Computed values

According to DFT-r2SCAN, cubic LiIrGa₂ (space group Fm3̄m, cubic) (remark: doubtful: it includes the strain energy of another functional's geometry) has a formation energy of -0.56 eV per atom. According to DFT-PBE, cubic cobalt mononitride (space group F4̄3m, cubic) (remark: doubtful) has a formation energy of 0.15 eV per atom. At the optB86b-vdW level, B2 rhodium aluminide (remark: doubtful: it includes the strain energy of another functional's geometry) shows a formation energy of -1.07 eV per atom. When it is measured, the formation enthalpy is -212.7 kJ/mol (powder, direct synthesis calorimetry). At the rev-vdW-DF2 level, a sheet of FePS3 (space group C2/m) (1 layer) shows a formation energy of -0.28 eV per atom. According to DFT (LDA), Cs8Mg4SbAs3I4 (space group P1) has a formation energy of -0.94 eV per atom. At the DFT-PBEsol level, orthorhombic AlBN₂ (space group Pmc2₁, orthorhombic) shows a formation energy of -1.14 eV per atom. At the DFT-r2SCAN level, vacancy-ordered double perovskite cesium tin(IV) chloride (space group Fm3̄m, cubic) (remark: doubtful: it includes the strain energy of another functional's geometry) shows a formation energy of -1.80 eV per atom. At the revPBE level, monoclinic Ru₃IrO₈ (space group P2/m, monoclinic) (remark: doubtful: it includes the strain energy of another functional's geometry) shows a formation energy of -0.78 eV per atom. At the MACE-MPA-0 (machine-learned potential) level, ferroelectric orthorhombic hafnia shows a formation energy of -3.71 eV per atom. When HfO2 (monoclinic, P21/c) is measured, the formation enthalpy is -1144 kJ/mol. According to DFT (LDA), orthorhombic TaNbP₂ (space group Imm2, orthorhombic) (remark: doubtful: it includes the strain energy of another functional's geometry) has a formation energy of -1.07 eV per atom. According to DFT (LDA), wurtzite zinc(II) oxide (remark: doubtful: it includes the strain energy of another functional's geometry) has a formation energy of -1.69 eV per atom. Experiment gives it a formation enthalpy of -348.3 kJ/mol (zincite, 298 K). According to SCAN, tetragonal Y₃InP₃N (space group P4/mmm, tetragonal) (remark: doubtful: it includes the strain energy of another functional's geometry) has a formation energy of -1.15 eV per atom. At the PET-MAD-S 1.6 (machine-learned potential) level, SnSiGe2 (space group Pm) shows a formation energy of 0.07 eV per atom. At the WC level, orthorhombic Mg₂CdSe₂S (space group Cmc2₁, orthorhombic) (remark: doubtful: it includes the strain energy of another functional's geometry) shows a formation energy of -1.06 eV per atom. At the DFT-PBE level, PdNiGeSi (space group Pmm2) (remark: doubtful: it includes the strain energy of another functional's geometry) shows a formation energy of -0.28 eV per atom. According to PET-OMat-S (machine-learned potential), monoclinic PtNi₃ (space group C2/m, monoclinic) has a formation energy of -0.06 eV per atom. According to SevenNet-l3i5 (machine-learned potential), tetragonal CuSnO₂ (space group P4/nmm, tetragonal) has a formation energy of -0.89 eV per atom. According to rev-vdW-DF2, tetragonal PtCu₂ (space group I4/mmm, tetragonal) (remark: doubtful: it includes the strain energy of another functional's geometry) has a formation energy of -0.10 eV per atom. At the DFT-PBE level, Sc3GaAl4N8 (space group R-3m) shows a formation energy of -1.26 eV per atom. At the DFT (LDA) level, GeSiO4 (space group P21/c) (remark: doubtful: it includes the strain energy of another functional's geometry) shows a formation energy of -2.56 eV per atom. At the revPBE level, monoclinic AgCu₂Sn (space group P2₁/m, monoclinic) shows a formation energy of 0.06 eV per atom. According to r2SCAN+rVV10, monoclinic HfTiS₂Se₂ (space group Cm, monoclinic) has a formation energy of -1.56 eV per atom. At the DFT-r2SCAN level, SnGe2Si5 (space group Pm) shows a formation energy of 0.07 eV per atom. At the PET-OMat-S (machine-learned potential) level, PtPd2NiSi3Ge (space group Pm) shows a formation energy of -0.50 eV per atom.